Calculated properties

formula & symmetry & case & experimental value & method & remark & highest Γ-point phonon frequency [cm⁻¹] \\
\hline
SrAg$_2$SiTe$_4$ & I222 & - & - & GGA-PBEsol & without LO-TO splitting & 346 \\
Si & C2/m & (010) in-plane biaxial strain of +3.6% & unstrained Si (diamond cubic, Fd-3m): highest zone-centre phonon = 520 cm⁻¹ (single crystal, micro-Raman) & Stillinger-Weber (force field) & without LO-TO splitting & 568 \\
MnCo$_2$In & Fm$\bar{3}$m & - & - & PET-OMat-S (machine-learned potential) & without LO-TO splitting & 238 \\
Pd6Ni & C2/m & - & - & EAM (force field) & without LO-TO splitting & 208 \\
Ca$_4$TiSiO$_8$ & Cmmm & - & - & rigid-ion Morse (force field) & without LO-TO splitting & 959 \\
Hf2ZrNi4Ge2Si2 & Immm & - & - & PET-OMat-S (machine-learned potential) & without LO-TO splitting & 390 \\
Sr$_2$IrCoSi$_2$ & P$\bar{4}$m2 & - & - & optB88-vdW & without LO-TO splitting & 399 \\
SbB$_4$N$_5$ & I$\bar{4}$ & - & - & r²SCAN & without LO-TO splitting & 979 \\
SrAu3Al2 & P6/mmm & - & - & GGA-PBEsol & without LO-TO splitting & 322 \\
Na2TlPSe4 & No. 121 & - & - & GGA-PBEsol & without LO-TO splitting & 411 \\
AgCoNi$_2$ & Imm2 & - & - & PET-OMat-S (machine-learned potential) & without LO-TO splitting & 274 \\
β-Sb$_2$O$_3$ & - & -0.75% [001] uniaxial strain & unstrained Sb2O3 (Pccn): highest zone-centre phonon = 683 cm⁻¹ (by Raman scattering) & GGA-PBEsol & without LO-TO splitting & 658 \\